Simulation summary

Within DFT (PBEsol), MgSiTa2O8 in P2 is found to have a heat of formation of -2.85 eV atom⁻¹.
FeGe2 (iron digermanide) in Fmmm was studied in PET-OMat-S (machine-learned potential), where its volume per atom equals 14.6 Å3/atom.
B1 hafnium mononitride was studied in DFT (PBE), where its elastic stiffness coefficient c44 equals 123.0 GPa, its polycrystalline Poisson's ratio ν (Hill average) equals 0.253, its aggregate compressional wave velocity VP equals 5.919 km s⁻¹, its transverse wave speed cT in a polycrystalline solid equals 3.404 km s⁻¹ and its θD^el equals 497.5 K. As measured, it has a C44 of 150 GPa (rock salt), a Poisson's ratio of 0.28 (sound velocity) and a Debye temperature of 421 K (B1, calorimetric, computed per mole of metal atoms, not per mole of all atoms, low-temperature specific heat).
Within DFT-LDA, B2 cobalt monoaluminide is found to have a volume per atom of 10.9 Å3/atom.
Within PET-OMAD-S (machine-learned potential), α-pentatantalum trisilicide (biaxial ε∥ = +0.8%, (001) plane) is found to have a volume per atom of 15.8 Å3/atom. Experiment gives unstrained Ta5Si3 (I4/mcm) a volume of 15.76 Å³/atom (diffraction).
Within PET-OMat-S (machine-learned potential), δ-TiH2 in Fm-3m (remark: doubtful: the cell is unstable against strain in DFT) is found to have an elastic stiffness coefficient c11 of 107.5 GPa, an elastic stiffness coefficient c12 of 117.1 GPa and an elastic stiffness coefficient c44 of 6.04 GPa.
Ga2NCl in Pmn21 was studied in rev-vdW-DF2, where its volume per atom equals 17.8 Å3/atom.
Within MACE-MPA-0 (machine-learned potential), Hf2N2O in C2/c is found to have a heat of formation of -2.29 eV atom⁻¹.
Within hybrid DFT (HSE06), the indium gallium aluminum arsenide InGa2AlAs4 in Cm (uniaxial strain ∥ [001]: +1.5%, transverse dimensions constant) is found to have a computed lowest direct bandgap of 1.389 eV.
V2S3Se in P3m1 was studied in DFT (PBEsol), where its average DOS within approximately ±0.2 eV of the Fermi level equals 0.647 states/eV per atom, its spin polarisation near the Fermi level equals -19.49 % and its largest atomic spin magnetic moment equals 0.562 μ_B.
Within PET-MAD-S 1.6 (machine-learned potential), AgCsFCl in P4/mmm is found to have a heat of formation of -1.47 eV atom⁻¹.
the cobalt vanadium silicide CoVSi4 in R-3m was studied in PET-OMat-S (machine-learned potential), where its G_Hill equals 64.94 GPa, its VRH Young's modulus equals 169.0 GPa, its elastic stiffness coefficient c11 equals 196.8 GPa, its elastic stiffness coefficient c12 equals 123.3 GPa, its elastic stiffness coefficient c13 equals 91.36 GPa and its elastic stiffness coefficient c33 equals 274.1 GPa.
the palladium platinum silicide PdPtSi in P-62m was studied in vdW-DF, where its computed E_gap equals 0.00 eV.
Within mBJ, K2SiO3 (potassium metasilicate) in C2/c (remark: doubtful) is found to have a direction-averaged hole mass mh (harmonic mean) of 5.774 m₀.
the niobium tungsten silicide NbW2Si6 in Fmmm (-2% strain applied along the [001] axis) was studied in DFT (PBEsol), where its unit-cell parameter a equals 4.561 Å, its cell length b equals 7.960 Å, its lattice parameter c equals 13.39 Å, its density equals 8.592 g/cc, its nearest-neighbor distance averaged over all atoms equals 2.588 Å and its minimum first-shell distance around W equals 2.580 Å.
AlGaB3N5 in R3m (biaxial ε∥ = +0.75%, (11-20) plane) was studied in PET-OMat-S (machine-learned potential), where its volume per atom equals 8.1 Å3/atom.
BiSb3Se3Te3 in R3m was studied in PBE+D3(BJ), where its unit-cell parameter a equals 4.174 Å, its lattice parameter c equals 58.16 Å, its density equals 6.777 g/cc and its nearest-neighbor distance averaged over all atoms equals 2.963 Å.
Within DFT (PBEsol), ScGeSe2I in I-4m2 (remark: without LO-TO splitting) is found to have a highest-frequency Γ mode without LO–TO splitting of 273 cm⁻¹.
Within SCAN, YSc2N3 in P21/m (remark: doubtful: it includes the strain energy of another functional's geometry) is found to have an energy relative to the P2/m ordering of -17.48 meV per atom.
8H-carborundum (biaxial ε∥ = +1.6%, (10-10) plane) was studied in EDIP (force field), where its volume per atom equals 10.6 Å3/atom. Experimentally, unstrained SiC (8-layer polytype, P63mc) has a volume of 10.34 Å³/atom (diffraction).
the strontium hafnium titanium oxide Sr2HfTiO6 in P4/mmm (biaxial ε∥ = +3%, (001) plane) was studied in DFT (PBE), where its volume per atom equals 13.8 Å3/atom.
intermetallic Ru5CuAl6 in Cmmm (uniaxial strain ∥ [001]: -3.6%, transverse dimensions constant) was studied in DFT (PBEsol), where its nearest-neighbor distance averaged over all atoms equals 2.525 Å, its minimum first-shell distance around Al equals 2.514 Å and its maximum first-shell Al–neighbour separation r_max equals 3.087 Å.
Within DFT-LDA, the barium tin oxide BaSnO2 in P4mm (biaxial ε∥ = -2.25%, (001) plane) (remark: doubtful: it relaxed to a cell whose proportions differ from the given one's by over 8%) is found to have a computed E_gap of 0.98 eV.
Within MACE-MPA-0 (machine-learned potential), the strontium chromium molybdenum oxide Sr2CrMoO8 in I-4m2 is found to have a G_Hill of 18.31 GPa, a VRH Young's modulus of 49.40 GPa, an elastic stiffness coefficient c11 of 98.08 GPa, an elastic stiffness coefficient c12 of 17.16 GPa, an elastic stiffness coefficient c13 of 34.46 GPa and an elastic stiffness coefficient c33 of 133.0 GPa.